formula	space group	method	result	observed
FeBr₂	P3̄m1, trigonal	DFT (PBE)	net magnetic moment 1.33 μB/atom	saturation moment per atom = 1.416 μB (in a saturating field, 4.2 K, magnetization above the metamagnetic transition at 3.15 T)
IrS₂	Pnma, orthorhombic	revPBE	formation energy -0.31 eV/atom	formation enthalpy = -138 kJ/mol, or -0.4768 eV/atom
zinc-blende GaSb	F-43m	r2SCANh	bulk modulus 56 GPa	bulk modulus = 56.1 GPa (4-coordinated)
tetragonal Nb₅Ge₃	-	PBE+D3	lattice constant a 10.114 Å; lattice constant c 5.092 Å	a = 10.146, c = 5.136 Å (W5Si3 type)
YbB6	Pm-3m	revTPSS	formation energy -0.43 eV/atom	-
Bi2MnTe4	R-3m	r2SCAN0	elastic constant C33 22.4 GPa; elastic constant C44 9.9 GPa; elastic constant C66 23.1 GPa	-
Ir3Ge7-type Mo₃Sb₇	-	RPBE	spin moment of Mo 0.00 μB	-
tetragonal TiBe₁₂	-	BEEF-vdW	isotropic shear modulus 137 GPa; isotropic Young's modulus 304 GPa; isotropic Poisson's ratio 0.107; elastic constant C11 361 GPa; elastic constant C12 0.4 GPa; elastic constant C13 35.6 GPa	shear modulus = 128 GPa (D2b), Young's modulus = 294.9 GPa (polycrystal, nanoindentation), Poisson's ratio = 0.099 (D2b)
gamma′-Ni₃Al	Pm3̄m, cubic	r2SCANh	lattice constant a 3.520 Å	a = 3.589 Å (L1_2, 298 K)
BaHgS₂	Pmc2₁, orthorhombic	optB86b-vdW	formation energy -1.27 eV/atom	-
ScPd	Pm-3m	r2SCAN+D3	formation energy -0.92 eV/atom	formation enthalpy = -178 kJ/mol, or -0.925 eV per atom (give or take 0.023, by direct synthesis calorimetry)
stannite Cu₂ZnGeSe₄	-	optB86b-vdW	formation energy -0.33 eV/atom	-
Cs₂AgBiCl₆ double perovskite	-	optB88-vdW	isotropic shear modulus 10.5 GPa; isotropic Young's modulus 28.1 GPa; isotropic Poisson's ratio 0.341; elastic constant C11 49.1 GPa; elastic constant C12 19.7 GPa; elastic constant C13 19.7 GPa	C11 = 42.8 GPa (single crystal, 293 K, Brillouin light scattering), C12 = 21.2 GPa (single crystal, 293 K, Brillouin light scattering)
HfMo2	Fd-3m	MACE-MPA-0 (a learned potential that was trained on PBE), at its own relaxed structure and not DFT's	formation energy -0.18 eV/atom	formation enthalpy = -19.2 kJ/mol (powder, high-temperature direct synthesis calorimetry)
defect chalcopyrite HgGa₂Se₄	-	DFT (r2SCAN)	volume 26.1 Å³/atom	-
ZnB12O14(OH)10	P21/c	DFT (r2SCAN)	lattice constant a 11.516 Å; lattice constant b 8.577 Å; lattice constant c 8.665 Å; cell angle β 102.39 degrees	-